Simulation summary

Hf6NiGe2 (P-62m), +1% uniaxial strain along [0001] by PET-OMAD-S (machine-learned potential) => average volume per atom 18.6 A^3/atom
trigonal NbV5 (P-3m1) by HSE06 => average volume per atom 13.9 A^3/atom
tetragonal barium indium oxide (P4/mmm) by AM05 => average volume per atom 16.7 A^3/atom; vs experimental value: Ba2In2O5 (Ima2): volume = 16.97 Å³/atom (diffraction)
orthorhombic Al3BP3As (Pmm2), +0.75% (001) biaxial strain by PBEsol => average volume per atom 18.6 A^3/atom
orthorhombic In2NP (Pmm2) by PBEsol => average volume per atom 19.8 A^3/atom
tetragonal LaCoNiAs2 (I-4m2) by r2SCAN (remark: doubtful: it relaxed to a cell whose proportions differ from the given one's by over 8%) => average volume per atom 17.7 A^3/atom
rhombohedral LaPt2Ga (R-3m) by r²SCAN+SOC => average volume per atom 20.9 A^3/atom
tetragonal Li3SbSe4 (I-42m) by PBEsol => average volume per atom 24.7 A^3/atom